First-principles data

cadmium chloride (CdCl2) (space group Fm-3m, #225) | PBE+D2 (remark: doubtful: it includes the strain energy of another functional's geometry) | formation energy -0.88 eV per atom [experiment: CdCl2 (R-3m): formation enthalpy -391.5 kJ/mol (298 K)]
Ru2CoSn (space group Pm-3m) | r²SCAN (remark: doubtful: it includes the strain energy of another functional's geometry) | formation energy 0.14 eV per atom
NaBiNb2O6 (space group P4mm, #99) | MACE-MPA-0 (machine-learned potential) | formation energy -2.18 eV per atom
marcasite-type RuSb2 (space group Pnnm) | PBE | formation energy -0.21 eV per atom [experiment: formation enthalpy -50.4 kJ/mol (give or take 0.016, by direct synthesis calorimetry)]